CoAg3C6N6 (P-31m): calculated and measured properties

### Lattice constant c
| source | value | notes |
|---|---|---|
| DFT-r2SCAN | 7.41 Å | calculated |
| measured | 7.117 Å | 300 K, neutron powder diffraction |
| measured | 7.13 Å | trigonal |
| measured | 7.102 Å | x-ray powder diffraction |
| measured | 7.373 Å | trigonal, powder, 16 K, x-ray diffraction |